With r²SCAN, we obtain for zinc-blende ZnSe (space group F-43m) (+3% uniaxial strain along [001]) a static dielectric constant κ of 9.6. In the lab, unstrained ZnSe (F-43m) shows a static permittivity of 9.2 (300 K). Calculations on Zr₂Te (space group P6₃/mmc) with optPBE-vdW yield a min. optical phonon freq. at Γ (imag. as negative) of 68.10 cm⁻¹. Calculations on SbF₃ (space group Cmcm) with evGW0@PBEsol yield a theoretical direct band gap of 6.354 eV. With PET-OMat-S (machine-learned potential), we obtain for Ni₄PtZr (space group F-43m) (external pressure of 2.5 GPa) an average volume per atom of 12.8 A^3/atom. With PET-OMAD-S (machine-learned potential), we obtain for delta-HfN ([001], [110] shear strain component = +3.6%) a min. optical phonon freq. at Γ (imag. as negative) of 505.3 cm⁻¹. With GGA-PBEsol, we obtain for SnZn₂Ti (space group P4/mmm) an average volume per atom of 16.2 A^3/atom. With rVV10, we obtain for Cu2HgSnS4 (space group I-42m) a theoretical bandgap of 0.00 eV. Measurements on Cu2HgSnS4 (I-42m) find a band gap of 0.83 eV (powder, UV/Vis/NIR diffuse reflectance). With vdW-DF, we obtain for LiRbI₂ (space group Immm) a formation energy from the elements of -1.88 eV/atom. With HSE, we obtain for orthorhombic LaGaO3 (space group Pnma) a lattice constant a of 5.507 Å, a unit cell dimension b of 7.781 Å, a c-axis lattice parameter of 5.505 Å, a ρ of 7.226 g/cm^3, a mean nearest-neighbour distance of 2.065 Å and a minimum first-shell coordination distance d_min of Ga of 1.979 Å. Measurements on LaGaO3 (Pnma) find a = 3.875 Å (perovskite, on the paper's own axes) and a density of 7.208 g/cm³ (perovskite, from unit-cell volume). With HSE, we obtain for V₂BaF₆ (space group P-31m) (remark: not the ground state) a total magnetic moment per atom of 0.67 Bohr magnetons per atom. Calculations on Pb2TeBr2 (space group R-3m) (on the lattice of Pb2TeI2) with DD-RSH-CAM yield a theoretical bandgap of 2.68 eV. Calculations on PdNi₂Cr (space group P4/mmm) with r²SCAN yield a density of states N(E) averaged over approximately EF ± 0.2 eV of 1.120 states/eV per atom, a mean magnitude of the group velocity on the Fermi surface of 2.284 10⁵ m/s, a spin polarization around the Fermi energy of 88.46 % and a largest atomic spin magnetic moment of 3.027 μ_B.